According to HSE06@PBE, monoclinic Si₂GeO₆ (C2, #5) (ε_[010] = -1%, uniaxial) has a calculated direct gap E_g,dir of 6.771 eV.
According to PBE, Li2Al2SiGe3O12 (P1) has a calculated direct gap E_g,dir of 3.731 eV.
At the PBE0@PBE level, rhombohedral LiBiO₃ (R3̄c, #167) shows a calculated direct gap E_g,dir of 2.445 eV. Measurements on LiBiO3 (Pccn) find an optical gap of 1.7 eV (diffuse reflectance).
At the HSE06 level, brannerite-type ZnV₂O₆ shows a calculated direct gap E_g,dir of 3.630 eV. In experiments on it, the smallest direct gap is 2.6 eV (powder, diffuse reflectance).
According to PBEsol, hexagonal Li₆PAs (P6̄m2, #187) (+4.5% biaxial strain parallel to (101̄0), zero out-of-plane strain) has a calculated direct gap E_g,dir of 1.387 eV.
At the HSE06@PBE level, monoclinic SnGeSiN₄ (Pm, #6) ((001)-plane biaxial strain: +2%) shows a calculated direct gap E_g,dir of 2.712 eV.
At the HSE06@PBE level, NaCl-type BaSe (P = 1 GPa) shows a calculated direct gap E_g,dir of 3.016 eV. As measured, BaSe (NaCl structure, Fm-3m) at ambient pressure has a smallest direct gap of 3.66 eV (2 K, at X).
According to LDA+U, BaSrTi2O6 (Fm-3m) (-4.5% biaxial strain in the (001) plane, other dimensions held) has a calculated direct gap E_g,dir of 2.269 eV. As measured, BaSrTi2O6 (alloy, Pm-3m) has a smallest direct gap of 3.96 eV (film, optical transmittance).
According to HSE06, KMgSb (P4/nmm) has a calculated direct gap E_g,dir of 1.978 eV.
At the GW (G0W0@PBE) level, monoclinic SnGeS₄ (P2/m, #10) shows a calculated direct gap E_g,dir of 1.671 eV.
At the r²SCAN level, tetragonal NaLaZr₂O₆ (P4/mmm, #123) shows a calculated direct gap E_g,dir of 3.886 eV.
According to HSE06@PBE, orthorhombic SnGeSi₂O₈ (Cmm2, #35) (ε_[100] = -2%, uniaxial) has a calculated direct gap E_g,dir of 4.113 eV.
At the RPBE level, rhombohedral Zn₅S₂Se₂Te (R3m, #160) shows a calculated direct gap E_g,dir of 0.275 eV.
According to revTPSS, monoclinic Al₃SbP₂ (Cc, #9) has a calculated direct gap E_g,dir of 1.204 eV.
At the GW (G0W0@PBE) level, cubic SrHF (F4̄3m, #216) ((001)-plane biaxial strain: -0.75%) shows a calculated direct gap E_g,dir of 7.558 eV.
At the WC level, rhombohedral Cd₂HfZrO₆ (R3, #146) shows a calculated direct gap E_g,dir of 2.590 eV.
According to PBE0@PBE, hexagonal RbMgF₃ (P6₃/mmc, #194) has a calculated direct gap E_g,dir of 10.05 eV.
According to r²SCAN, Al4P3Sb (R3m) (-1% uniaxial strain along [0001]) has a calculated direct gap E_g,dir of 1.018 eV.
At the PBEsol level, monoclinic NiAs₂ (C2/c, #15) (ε_[001] = +2%, uniaxial) (remark: doubtful: the gap is so narrow that the bands may be crossed or inverted) shows a calculated direct gap E_g,dir of 0.248 eV. Experimentally, unstrained NiAs2 (β, rammelsbergite, marcasite type, Pnnm) has a band gap of 0.05 eV (ceramic, thermal gap, approximate, from data at 400-500 K, resistivity vs temperature).
According to PW91, tetragonal HfGeSi₂O₈ (I4̄m2, #119) has a calculated direct gap E_g,dir of 1.553 eV.
According to PBE, monoclinic HfZr₂O₆ (C2, #5) (ε_[001] = -3%, uniaxial) has a calculated direct gap E_g,dir of 4.634 eV.
At the LDA level, HfSn3S2Se6 (P3m1) shows a calculated direct gap E_g,dir of 0.763 eV.
According to PBEsol, rhombohedral GaScAl₂O₆ (R3, #146) ((0001)-plane biaxial strain: +1%) has a calculated direct gap E_g,dir of 4.320 eV.
According to HSE06@PBE, trigonal Zn₆S₃SeTe₂ (P3m1, #156) has a calculated direct gap E_g,dir of 1.234 eV.
At the GW (G0W0@PBE) level, BaCaTi2O6 (Pmm2) shows a calculated direct gap E_g,dir of 3.894 eV.
According to r²SCAN, cubic InB₃As₄ (P4̄3m, #215) (remark: doubtful: the gap is so narrow that the bands may be crossed or inverted) has a calculated direct gap E_g,dir of 0.072 eV.
At the LDA level, monoclinic InGa₃N₄ (Cm, #8) ((100)-plane biaxial strain: +3%) shows a calculated direct gap E_g,dir of 1.026 eV. When InGa3N4 (alloy, P63mc) is measured, the band gap is 2.55 eV (film, 105 nm, 295 K, optical transmission).
At the HSE06@PBE level, cubic Na₂Zn₃Te₄ (P4̄3m, #215) shows a calculated direct gap E_g,dir of 1.900 eV.
According to r²SCAN, cubic AlSb (F4̄3m, #216) (ε_[001] = +3%, uniaxial) has a calculated direct gap E_g,dir of 1.948 eV. In the lab, unstrained AlSb (F-43m) shows a smallest direct gap of 2.3 eV.
At the PBEsol level, orthorhombic Al₃As₂Sb (Imm2, #44) shows a calculated direct gap E_g,dir of 0.975 eV.
According to HSE06, cubic NaTaO₃ (ε_[001] = -1.5%, uniaxial) has a calculated direct gap E_g,dir of 4.415 eV. Measurements on unstrained NaTaO3 (perovskite, Pnma) find a band gap of 3.96 eV.
At the HSE06 level, rhombohedral Li₂TaNbO₆ (R3, #146) ((0001)-plane biaxial strain: -1.2%) shows a calculated direct gap E_g,dir of 5.080 eV.